When MoNi8 (I4/mmm) is calculated with DFT-PBEsol, the bulk modulus B0 is 244 GPa.

We ran DFT-r2SCAN on Ba2Si3O8 (P2_1/c) and found that its bulk modulus B0 is 64 GPa.

When Na4Cu3FeO8 (P2/m) is calculated with r2SCAN+U (remark: the magnetic order is undecided), the magnetic moment per atom is 0.0 μB/atom.

When BeZnSi2P4 (I-42m) (temperature: 600, bands: hse06, carriers: electrons, doping: 19) is calculated with strained cells' levels (r2SCAN, without spin-orbit coupling), the conduction-band deformation potential is 2.6 eV.

We ran DFT-r2SCAN on V3GaC2 (P6_3/mmc) and found that its bulk modulus B0 is 216 GPa.

We ran DFT-HSE06 on Cu2HgGeSeS3 (Cm) and found that its calculated bandgap energy is 1.0 eV.

We ran the bands' velocities (r2SCAN, with PBEsol's spin-orbit correction) on NaHf3Te6 (P-3m1) and found that its ωp (r2SCAN + SOC correction, if any) is 2.41 eV.

Experimentally, TiO2 (P42/mnm) has a size of the birefringence of 0.287 (rutile, at 589 nm) and a refractive index of 2.903 (rutile, at 589 nm, higher of two principal indices). When rutile TiO2 is calculated with HSE06, on the structure from r2SCAN, of the electrons alone, at long wavelengths, the optical birefringence from the HSE06 hybrid functional is 0.207 and the n (HSE06) is 2.458.

We ran DFT-r2SCAN on TiVC2 (R-3m) and found that its ΔEf is -0.8 eV atom⁻¹.

We ran r2SCAN+rVV10 on BaSi (Cmcm) and found that its magnetic moment per atom is 0.0 μB/atom.

When Li2Cr(CO3)(PO4) (P2_1) is calculated with Boltzmann equation in r2SCAN+U, the proportion of κ_lat due to intermode phonon tunnelling at 300 K (Boltzmann transport, r²SCAN+U) is 17.14 % and the mean relative phonon linewidth at 300 K (BTE, r2SCAN+U) is 3.75 %.

In experiments on RbBe2(BO3)F2 (R32), the optical gap is 8.18 eV (UV absorption edge). When RbBe2(BO3)F2 (R32) is calculated with DFT-HSE06, the calculated bandgap energy is 8.1 eV.

When Ti2InC MAX phase(0001) is calculated with DFT-r2SCAN, the surface energy γ is 1.9 J/m^2.

We ran DFT-r2SCAN on Hf2ZrN4 (Cmcm) and found that its clamped-ion permittivity ε∞ computed with the r2SCAN functional is 10.74.

We ran r2SCAN's bands fitted to HSE06's (with spin-orbit coupling) on CuGa3As2Te2 (P-4m2) and found that its Eg used (HSE06+SOC) is 0.72 eV.

When Ba2N (R-3m) is calculated with anisotropic Eliashberg theory in r2SCAN, the anisotropic Migdal–Eliashberg critical temperature Tc calculated with r²SCAN is 0.4 K.

We ran DFT-r2SCAN on ErNi2Si2(103) (I4/mmm) (no spin) and found that its surface energy γ is 1.6 J/m^2.

When Sr3Ga2N4 (Pnna) (carriers: electrons) is calculated with DFT-HSE06, the effective mass m* of electrons along the axis of smallest mass from the HSE06 hybrid functional is 0.26 mₑ, the largest principal electron effective mass (HSE06) is 0.32 mₑ, the assured conduction-band density of states effective mass at the HSE06 level is 0.27 mₑ, the n-type Fermi surface complexity factor Nv*K* from HSE06 is 1, the assured HSE06 conduction-band complexity factor is 1 and the minimum same-k energy spacing from the lowest conduction band to the next near the conduction band minimum in HSE06 is 1.2 eV.

We ran r2SCAN+U on MnTaO4 (P-1) and found that its theoretical density is 7.51 g cm⁻³ and its E_compound − E_competing phases is -4 meV atom⁻¹.

We ran DFT-r2SCAN on Zr6FeSn2 (P-62m) and found that its theoretical density is 7.19 g cm⁻³, its E_compound − E_competing phases is 25 meV atom⁻¹, its E_coh is 5.42 eV atom⁻¹ and its N(EF) is 0.96 per eV per atom.

When tetragonal zircon BiVO4 is calculated with DD-r2SCANH with spin-orbit coupling, the calculated bandgap energy is 4.0 eV.

When TiNb4Mo3(10-17) (R-3m) is calculated with DFT-PBEsol, the electron work function is 3.9 eV.

When Bi3AsTe3S3 (P1) (temperature: 300) is calculated with r2SCAN+rVV10, the κL along the highest-κ direction at 300 K (r2SCAN, BTE) is 1.60 W/(m·K), the average lattice thermal conductivity κL at 300 K without isotope scattering (Boltzmann transport equation, r2SCAN) is 1.18 W/(m·K), the four-phonon (4ph) share of scattering among the phonons responsible for heat transport at 300 K from the Peierls–Boltzmann equation in r2SCAN is 7.1 %, the κ-weighted median phonon MFP (r2SCAN, BTE, 300 K) is 33.9 nm, the lattice thermal conductivity κa at 300 K from r2SCAN BTE calculations is 0.53 W/(m·K) and the lattice thermal cond. κ_latt ∥ b (T = 300 K, r2SCAN, Boltzmann eq.) is 1.54 W/(m·K).

We ran DFT-r2SCAN on Zn4In2O7 (P6_3/mmc) and found that its ΔEf is -1.6 eV atom⁻¹.